Calculations on NbAl [P4/mmm] with r2SCAN meta-GGA yield a computed bandgap energy of 0.00 eV. With GW (G₀W₀@PBE), we obtain for WZ aluminum arsenide a computed bandgap energy of 2.37 eV. Measurements on AlAs (cubic, F-43m) find a band gap of 2.16 eV (indirect). Calculations on beta-Ga2O3 [C2/m] (+1% uniaxial strain along [010]) with GFN1-xTB (tight binding) yield a volume of 11.2 Å^3/atom. Experimentally, unstrained Ga2O3 (C2/m) has a volume of 10.44 Å³/atom (273 K, diffraction). Calculations on Gd2Ni3GeSi [P21/c] with PBE+U yield a computed k-mesh bandgap (can be wider than the actual bandgap, values under 0.1 eV given as 0) of 0.00 eV.